{"formula": "C₂₀H₁₈N₄", "sg": "P1̄", "xc": "rVV10", "formation energy from the elements [eV/atom]": -0.06}
{"formula": "V₃InGa₂O₉", "sg": "P2₁", "xc": "PBE+U", "cell volume per atom [A^3/atom]": 11.7}
{"formula": "Ag₃Pd₃InSb", "sg": "Imm2", "case": "+2.4% (010) biaxial strain", "xc": "r2SCAN+SOC", "calculated band-gap energy [eV]": 0.00}
{"formula": "C4H8N3O4P", "sg": "P1", "case": "at 1.5 GPa", "xc": "MN12-SX", "calculated direct gap Eg,dir [eV]": 4.619}
{"formula": "ScTe", "sg": "P6₃/mmc", "case": "+2% (0001) biaxial strain", "lab value": "unstrained ScTe (P63/mmc): volume = 24.71 Å³/atom (293 K, diffraction)", "xc": "HSE06", "cell volume per atom [A^3/atom]": 25.4}
{"formula": "TaHf6", "sg": "I4/mmm", "xc": "LDA", "remark": "doubtful: it includes the strain energy of another functional's geometry", "formation energy from the elements [eV/atom]": 0.16}
{"formula": "TiPt₂S₆", "sg": "R3̄", "case": "under 6 GPa pressure", "xc": "B3PW91", "calculated direct gap Eg,dir [eV]": 1.548}
{"formula": "Mg2TiO4", "sg": "I-42d", "xc": "PBEsol", "cell volume per atom [A^3/atom]": 12.6}
{"formula": "Pb₄Cd₂Se₃Te₃", "sg": "Cm", "case": "under 1.5 GPa pressure", "xc": "PBEsol", "remark": "doubtful: the gap is so narrow that the bands may be inverted", "electron effective mass [m_0]": 0.19}
{"formula": "CsNaTlBi", "sg": "R3m", "xc": "PBEsol", "formation energy from the elements [eV/atom]": -0.28}
{"formula": "VCu₃", "sg": "P6₃/mmc", "xc": "rev-vdW-DF2", "remark": "not the ground state; doubtful: it includes the strain energy of another functional's geometry", "energy per atom referenced to the P4/mmm structure [meV/atom]": 145.9}
{"formula": "ScZr₂In₃", "sg": "Cmmm", "xc": "MS2", "density of electronic states g(E) within roughly 0.2 eV on either side of the Fermi level [states/eV per atom]": 0.768}
{"formula": "Sc2STe2", "sg": "Cm", "xc": "rev-vdW-DF2", "cell volume per atom [A^3/atom]": 26.1}
{"formula": "palmierite-type Sr₃V₂O₈", "xc": "mBJ", "electron effective mass [m_0]": 2.93}
{"formula": "B20 CrGe", "sg": "P213", "case": "spins tetrahedral", "xc": "PBEsol", "cell volume per atom [A^3/atom]": 12.9}
{"formula": "LiMnBiO", "sg": "Pmma", "xc": "LDA", "remark": "doubtful: it includes the strain energy of another functional's geometry", "formation energy from the elements [eV/atom]": -1.01}